r²SCAN predicts that ScNbFeSi₂ [C2/m] has an energy of formation of -0.62 eV per atom.
PBE gives half-Heusler ZrNiGe [F4̄3m] an energy of formation of -0.79 eV per atom.
HSE06 predicts that LiVO₂F₂ [I4₁md] has a computed least direct gap of 2.91 eV.
r²SCAN gives NbMnP [Pnma] a shear modulus of 119 GPa and a Young's modulus of 293 GPa.
As measured, AgAlS2 (I-42d) has a volume of 20.80 Å³/atom (diffraction). r²SCAN gives chalcopyrite silver aluminum disulfide a volume of 21.2 Å³ per atom.
r²SCAN+rVV10 gives KC8Br [Cmmm] a volume of 14.3 Å³ per atom.
r²SCAN+U, at 0 K, by one route gives CrGeO3(OH) [Pm] a spontaneous polarisation of 19.3 μC/cm².
DD-r²SCANH with spin-orbit coupling predicts that Sr₂(SO₄)₂·H₂O [P3₁21] has an excess of the least direct gap over the band gap by DD-r2SCANH of 0.00 eV.
As measured, SbSeI (Pnma) has a volume of 31.15 Å³/atom (diffraction). r²SCAN gives antimony selenoiodide [I4₁md] a volume of 35.5 Å³ per atom.
PBEsol predicts that BaCo2As2 [I4/mmm] (remark: the magnetic order is undecided) has a largest atomic moment of 0.30 μB, a magnetisation of 0.08 T, a size of the spin polarisation at Fermi level of 31 % and a lead of parallel spins over the best other order of 1 meV per magnetic atom.
r²SCAN+rVV10 gives NbWO₅Cl [P2₁] a shear modulus of 33 GPa and a Young's modulus of 81 GPa.
r²SCAN+rVV10 predicts that scandium(III) selenide [Fddd] has a volume of 23.8 Å³ per atom.